Simulation summary

| Crystal | Space group | System | Theory | Result | observed |
|---|---|---|---|---|---|
| orthorhombic InGaPSb | Pmm2 | +3% biaxial strain in the (100) plane, other dimensions held | r2SCAN meta-GGA | ⟨dNN⟩ 2.580 Å; shortest Ga nearest-neighbour distance 2.490 Å; distance from Ga to its farthest first-shell neighbor 2.692 Å | - |
| BaLa2HfO6 | R3 | - | r2SCAN meta-GGA | me* 0.60 m_0 | - |
| tetragonal WFe3Si2 | P4/mmm | +1.5% uniaxial strain along [100], other dimensions held | DFT-LDA | electronic DOS in a window of about ±0.2 eV centered on the Fermi energy 0.535 states/eV per atom | - |
| VFeCoSi | F-43m | - | DFT (PBEsol) | magnetic moment per atom 0.5 μ_B/atom | VFeCoSi (alloy, Fm-3m): saturation moment per atom = 0.525 μB (film, 10 K, saturation magnetisation) |
| orthorhombic vanadium disilicide (VSi2) | Fddd | -1.5% biaxial strain in the (100) plane, other dimensions held | AM05 | electronic DOS in a window of about ±0.2 eV centered on the Fermi energy 0.498 states/eV per atom; strain energy 8.945 meV/atom; average in-plane stress (tensile positive) -7.980 GPa | - |
| tetragonal Cu4TiTe4 | I-42m | - | AM05 | volume 23 Å³/atom | - |
| tetragonal Ni2AuGa | P4/mmm | - | HSE06 hybrid DFT | volume 13 Å³/atom | - |
| rhombohedral MgPb3SnS5 | R3m | -1.2% uniaxial strain along [0001] | PBE0-1/3 | calculated bandgap energy 1.5 eV | - |
| monoclinic zirconium(IV) oxide | - | - | HSE06 hybrid DFT | calculated direct band gap 5.227 eV | smallest direct gap = 5.3 eV (monoclinic, electron energy loss spectroscopy) |
| cubic Rb2MgCdF6 | Fm-3m | +1.5% biaxial strain in the (001) plane | r2SCAN+SOC | calculated direct band gap 5.912 eV | - |
| tetragonal LiBeAs | P4/nmm | - | HSE06@PBE | calculated bandgap energy 1.6 eV | - |
| famatinite Cu3SbS4 | - | -2% uniaxial strain along [100] | HSE06 hybrid DFT | strain energy 1.230 meV/atom; uniaxial stress (tension positive) -0.983 GPa | - |
| ScCu2GaO4 | P-3m1 | - | r2SCAN meta-GGA | volume 12 Å³/atom | - |
| orthorhombic Ba2PbSrO4 | Cmmm | - | HSE06 hybrid DFT | mean interatomic distance between lead and its 6 nearest neighbouring atoms 2.726 Å | - |
| tetragonal strontium gallium sulfide (SrGa2S4) | I422 | - | r2SCAN meta-GGA | me* 0.43 m_0 | - |
| trigonal ordered In0.5Ga0.5Bi | P3m1 | - | AM05 | electronic DOS in a window of about ±0.2 eV centered on the Fermi energy 0.089 states/eV per atom | - |